First-principles data

[HSE06] SrCa3Ag6Al2 (space group R3m): density of states within about 0.4 eV of the Fermi energy = 0.432 states/eV per atom
[PBEsol+D3(BJ)] orthorhombic mercuric oxide (remark: doubtful: it relaxed to a cell whose proportions differ from the given one's by over 8%; without LO-TO splitting): highest optical phonon frequency at Γ = 455 cm^-1
[PBEsol] HgBi₂F₈ (space group C2/m, #12): speed of sound (shear waves, polycrystal) = 1.560 km/s, θ_D^el = 208.1 K
[HISS] InGe (space group P4/mmm, #123): density of states within about 0.2 eV of the Fermi energy = 0.404 states/eV per atom, ⟨v_F⟩ = 14.04 10⁵ m/s
[M06-SX] AlBN₂ (space group R3m, #160), at 1.5 GPa: calculated minimum direct energy gap = 5.536 eV
[PET-OMAD-S (machine-learned potential)] CdIn2SiAs4 (space group I-42m): K_0 = 58 GPa
[r²SCAN] AgAl₂Se₃I (space group Cm, #8): density = 4.502 g/cm3, nearest-neighbor distance averaged over all atoms = 2.443 Å, lattice parameter a = 13.34 Å, b-axis length = 3.908 Å, c = 7.528 Å, interaxial angle β in the conventional cell = 98.87 deg
[r2SCAN0] H₂SeCl (space group P1, #1), at 4 GPa: calculated band gap = 4.31 eV
[PET-OMAD-S (machine-learned potential)] Ta₂VC₃ (space group P3̄m1, #164): K_0 = 302 GPa
[vdW-DF2] ZrSe₂I₂ (space group C2/m, #12) (remark: without LO-TO splitting): highest optical phonon frequency at Γ = 280 cm^-1
[r²SCAN] CsRb₂InI₆ (space group R3, #146) (remark: without LO-TO splitting): highest optical phonon frequency at Γ = 127 cm^-1
[HSE06] manganese aluminum boride MAB phase, +3% (001) biaxial strain (remark: doubtful: it relaxed to a cell whose proportions differ from the given one's by over 8%): calculated band gap = 0.00 eV [experiment: unstrained Mn2AlB2 (Cmmm): band gap 0 eV (metallic, no gap)]
[HSE06+D3(BJ)] aluminum monotelluride (space group R3̄m, #166), +1.5% equibiaxial strain in (0001), other strain components zero: calculated minimum direct energy gap = 1.892 eV
[SevenNet-0 (machine-learned potential)] Li₂BiSbS₄ (space group P2/m, #10): K_0 = 41 GPa
[r²SCAN] L12 Pt₃Sn (space group Pm3̄m, #221), +1% (111) biaxial strain: lattice parameter a = 4.039 Å, density = 17.75 g/cm3, nearest-neighbor distance averaged over all atoms = 2.837 Å, smallest first-neighbour distance of platinum = 2.837 Å, longest Pt bond length in the first coordination shell = 2.875 Å, perpendicular strain ε_⊥ along the (111) normal = -1.016 % [experiment: unstrained Pt3Sn (L1_2, Pm-3m): a = 4.01 Å (298 K)]
[PET-OMAD-S (machine-learned potential)] Sc₆Sn₂SiTe₃ (space group C2/m, #12), at 1.5 GPa (remark: without LO-TO splitting): highest optical phonon frequency at Γ = 324 cm^-1
[r²SCAN] Zr₃NbSi₄ (space group Pm, #6): density of states within about 0.2 eV of the Fermi energy = 0.391 states/eV per atom
[HSE06] Sn3GeO8 (space group Immm): volume = 11.3 Å3/atom
[MACE-MPA-0 (machine-learned potential)] Au₃Ag₄ (space group Immm, #71), +3.6% axial strain in the [010] direction: ΔE vs. the undeformed cell = 3.499 meV per atom, σ (uniaxial, tension positive) = 1.813 GPa
[r2SCAN+D3(BJ)-ATM] CdPt₅Sb (space group P4/mmm, #123): density of states within about 0.2 eV of the Fermi energy = 0.387 states/eV per atom
[PET-OMat-S (machine-learned potential)] SrAu₄Sb (space group F4̄3m, #216): longitudinal sound velocity v_l (polycrystalline) = 2.917 km/s, speed of sound (shear waves, polycrystal) = 1.220 km/s, θ_D^el = 146.1 K
[r²SCAN] Ba2Cd4P2SbAs (space group I4mm): volume = 31.3 Å3/atom
[PBEsol] YZr₂N₃ (space group I4/mmm, #139), -1% (001) biaxial strain (remark: without LO-TO splitting): highest optical phonon frequency at Γ = 510 cm^-1
[PET-MAD-S 1.6 (machine-learned potential)] Nb₄InC₂P (space group P6̄m2, #187): formation enthalpy = -0.75 eV per atom